Q: What does DFT (PBE) give for ordered Ge$_{1.5}$Si$_{1.5}$N$_{4}$ (Pm) (under biaxial strain of -1.2% in the (100) plane)?
A: The volume is 11.6 Å³ per atom.

Task: estimate the DFT (PBEsol) result for FeTi$_{2}$S$_{2}$Se$_{2}$ (C2/m).
Answer: volume 15.6 Å³ per atom

Task: estimate the DFT (r2SCAN) result for ordered W$_{0.5}$Mo$_{0.5}$N (Cc) (under biaxial strain of -2% in the (001) plane).
Answer: volume 9.9 Å³ per atom

Task: estimate the rev-vdW-DF2 result for Fe$_{2}$YSi$_{2}$ (I4/mmm).
Answer: volume 14.8 Å³ per atom

Task: estimate the DFT (r2SCAN) result for B$_{3}$Al$_{2}$Sb$_{5}$ (C2).
Answer: volume 22.1 Å³ per atom

Task: estimate the SevenNet-0 (machine-learned potential) result for Ru$_{3}$Co$_{2}$Ga$_{5}$ (R-3m).
Answer: volume 13.3 Å³ per atom

Q: What does PET-OMat-S (machine-learned potential) give for CsCNS (Pnma) (under biaxial strain of +0.5% in the (001) plane)?
A: The volume is 28.7 Å³ per atom.
As measured, unstrained CsCNS (Pnma) has a volume of 26.31 Å³/atom (diffraction).

Task: estimate the DFT (PBE) result for Ba4PbSn5O15 (P4/mmm) (+1% biaxial strain in the (001) plane).
Answer: volume 14.8 Å³ per atom

Q: What does DFT (PBEsol) give for GaAl6N7 (R3m)?
A: The volume is 10.6 Å³ per atom.

Task: estimate the DFT (r2SCAN) result for ordered Zr$_{0.5}$Hf$_{0.5}$VSi$_{2}$ (Pmm2) (4 GPa).
Answer: volume 15.2 Å³ per atom

Task: estimate the DFT (PBE) result for wurtzite aluminium arsenide (P6$_{3}$mc).
Answer: volume 23.6 Å³ per atom
Measurements on AlAs (F-43m) find a volume of 22.67 Å³/atom (diffraction).

Q: What does DFT (r2SCAN) give for tetragonal Na2CsScF6 (No. 87)?
A: The volume is 18.5 Å³ per atom.